Simulation summary

crystal, space group, system, method, result, experimental value
Sc3Cu, "Pm-3m, #221", -, optB88-vdW, V/N 20.0 A^3/atom, -
Hf4SnS4Se6, P3m1, +2% uniaxial strain along [1-100], HSE06, calculated direct band gap 1.696 eV, -
Sn2Pt2S3Se5, Pm, on the lattice of Ti2Pt2S3Se5, HSE06, strong optical absorption onset E_onset at 10 μm⁻¹ 2.039 eV; reflectance R at λ = 589 nm 43.97 %; refractive index at a wavelength of 589 nm 4.846; extinction coefficient k at 589 nm 0.649; refractive index at a wavelength of 193 nm 2.567; extinction coefficient k at 193 nm 1.951, -
Ca5Bi2O2, "P4/mmm, #123", -, SOGGA11, median ħω of optical transitions 3.833 eV, -
Sn2VS3Te3, "P3m1, #156", -, HSE12, net spin moment 0.26 μB/atom, -
Sc3O, P63/mcm, -, r2SCAN, incompressibility 86 GPa, -
Mg2Cu, "P-3m1, #164", -, EAM (force field), V/N 19.3 A^3/atom, Mg2Cu (Fddd): volume = 18.22 Å³/atom (diffraction)
CO2 (carbon dioxide), "P42/mnm, #136", -, MGGAC, electron effective mass 0.71 m_0, -
MgPd2Ga, "Fm-3m, #225", -, r2SCAN, elastic modulus C44 69.31 GPa; Poisson's ratio (Hill) 0.389, -
Ti6MoFe, I4/mmm, -, PET-OMat-S (machine-learned potential), G_VRH 36.57 GPa; Young's modulus (Voigt–Reuss–Hill average) 99.79 GPa; elastic modulus C11 166.4 GPa; elastic modulus C12 129.3 GPa; elastic modulus C13 84.71 GPa; elastic modulus C33 178.0 GPa, -
CdMnS2, Cm, -1% biaxial strain in the (100) plane, PBEsol, net spin moment 0.00 μB/atom, -
Nb3W3Ga2, "R32, #155", +1% biaxial strain in the (11-20) plane, r2SCAN, DOS within ~0.2 eV of E_F 0.973 states/eV per atom, -